Computed values

## triclinic manganese thiochromite (MnCr$_{2}$S$_{4}$) (space group P$\bar{1}$, #2), constrained to the MnCr$_{2}$Se$_{4}$ lattice
HSE06 results
remark: doubtful
calculated energy band gap: 2.19 eV

## orthorhombic Sc$_{3}$Se$_{2}$S (space group Immm, #71)
PBEsol results
density of states N(E) averaged over approximately E$_{F}$ ± 0.2 eV: 0.524 states/eV per atom

## monoclinic InTaSe$_{4}$ (space group P2/c, #13), uniaxial strain ∥ [100]: +2%
HSE06 results
calculated energy band gap: 0.27 eV

## orthorhombic CaMgSeS (space group Amm2, #38), ε = -3.6% along [010], all other strain components zero
MACE-MPA-0 (machine-learned potential) results
E(ε) − E(0): 8.040 meV per atom
tension-positive uniaxial stress: -3.045 GPa

## rhombohedral zirconium(IV) selenide (ZrSe$_{2}$) (space group R$\bar{3}$m, #166)
r²SCAN0 results
calculated E$_{g}$ (direct): 2.780 eV
experimental value: ZrSe2 (P-3m1): smallest direct gap 1.61 eV

## Ag3Al5 (space group P-6m2)
EAM (force field) results
lowest optical phonon frequency at Γ (imaginary shown as negative): 27.09 1/cm

## tetragonal lithium gallium disulfide (LiGaS$_{2}$) (space group I$\bar{4}$2d, #122)
rev-vdW-DF2 results
formation energy per atom: -1.15 eV/atom

## hexagonal SrPtCu$_{4}$ (space group P$\bar{6}$m2, #187)
PBEsol results
B$_{0}$: 114 GPa